First-principles data

HSE06+SOC run on fluorite titania in Fm-3m finished: calculated smallest valence-to-conduction band gap at the same k-point = 3.374 eV [expt.: TiO2 (anatase, I41/amd): smallest direct gap = 3.5 eV]
PBE0 run on Al2ScLaO6 in P-3m1 finished: calculated smallest valence-to-conduction band gap at the same k-point = 6.139 eV
HSE06@PBE run on PtNa2O3 in Fddd finished: calculated smallest valence-to-conduction band gap at the same k-point = 3.153 eV
PBE run on TiZrHf2O8 in Pmm2 finished: calculated smallest valence-to-conduction band gap at the same k-point = 3.522 eV
PBEsol0 run on Pd3Na2Se4 in Fddd finished: calculated smallest valence-to-conduction band gap at the same k-point = 2.035 eV
PBEsol+D3 run on InS (indium(II) sulfide), nanosheet finished: calculated smallest valence-to-conduction band gap at the same k-point = 2.024 eV
WC+SOC run on w-boron nitride in P63mc finished: calculated smallest valence-to-conduction band gap at the same k-point = 8.241 eV [expt.: BN (hexagonal (layered), P63/mmc): smallest direct gap = 6.42 eV (film, 300 K, photocurrent excitation spectroscopy)]
HSE03 run on Mg2CdZn3O6 in P3m1, -2.4% biaxial strain in the (11-20) plane finished: calculated smallest valence-to-conduction band gap at the same k-point = 2.895 eV
HSE06@PBE run on kyanite (Al2SiO5) in P-1, ε = +3% along [001], all other strain components zero finished: calculated smallest valence-to-conduction band gap at the same k-point = 7.483 eV [expt.: unstrained Al2SiO5 (kyanite, P-1): band gap = 9.4 eV (300 K, normal-incidence specular reflectance)]
GW (G0W0 from PBE) run on zinc-blende ZnS in F-43m finished: calculated smallest valence-to-conduction band gap at the same k-point = 3.105 eV [expt.: band gap = 3.54 eV (sphalerite, 298 K)]
GW (G0W0 from PBEsol) run on ordered In0.5Al0.5N in R3m finished: calculated smallest valence-to-conduction band gap at the same k-point = 1.794 eV [expt.: In0.5Al0.5N (alloy, wurtzite, P63mc): optical gap = 2.56 eV (film, sputtered on sapphire, degenerate n-type 10^20-10^21 cm-3, Burstein-Moss shifted)]
r2SCAN run on rock salt scandium mononitride in Fm-3m finished: calculated smallest valence-to-conduction band gap at the same k-point = 1.303 eV [expt.: smallest direct gap = 2.1 eV (rock-salt)]
PBE+D3(BJ) run on In2O3 (indium sesquioxide) in C2/m finished: calculated smallest valence-to-conduction band gap at the same k-point = 0.796 eV [expt.: In2O3 (cubic, Ia-3): band gap = 2.8 eV (direct)]
MS2 run on ordered Hf0.5Zr0.5O2 in P-4m2, pressure: 12 GPa finished: calculated smallest valence-to-conduction band gap at the same k-point = 4.761 eV
PBE0@PBE run on GeP (germanium monophosphide), nanosheet finished: calculated smallest valence-to-conduction band gap at the same k-point = 3.222 eV
WC run on ScAlO3 (scandium orthoaluminate) in R3c finished: calculated smallest valence-to-conduction band gap at the same k-point = 4.806 eV
B3LYP run on CuLi3O3 in P42/mnm, ε_biax = +3% in the (001) plane, all other strains zero finished: calculated smallest valence-to-conduction band gap at the same k-point = 3.157 eV
HSE03 run on rhombohedral barium titanium oxide in R3m finished: calculated smallest valence-to-conduction band gap at the same k-point = 3.883 eV [expt.: BaTiO3 (tetragonal, P4mm): smallest direct gap = 3.13 eV (single crystal, 298 K, from k^2 extrapolation, optical absorption edge)]
HSE06@PBE run on GeZr2SnO8 in Amm2 finished: calculated smallest valence-to-conduction band gap at the same k-point = 3.180 eV
WC run on GaIn2P3 in P3m1, ε_biax = +2% in the (0001) plane, all other strains zero finished: calculated smallest valence-to-conduction band gap at the same k-point = 0.211 eV
PBEsol run on TiSiC2 in P3m1 finished: calculated smallest valence-to-conduction band gap at the same k-point = 1.178 eV
PBE run on LiZnP in F-43m finished: calculated smallest valence-to-conduction band gap at the same k-point = 1.519 eV
HSE06@PBE run on AlInB2N4 in Pm finished: calculated smallest valence-to-conduction band gap at the same k-point = 2.169 eV
HSE06 run on Cd4Sb6ICl in C2 finished: calculated smallest valence-to-conduction band gap at the same k-point = 1.820 eV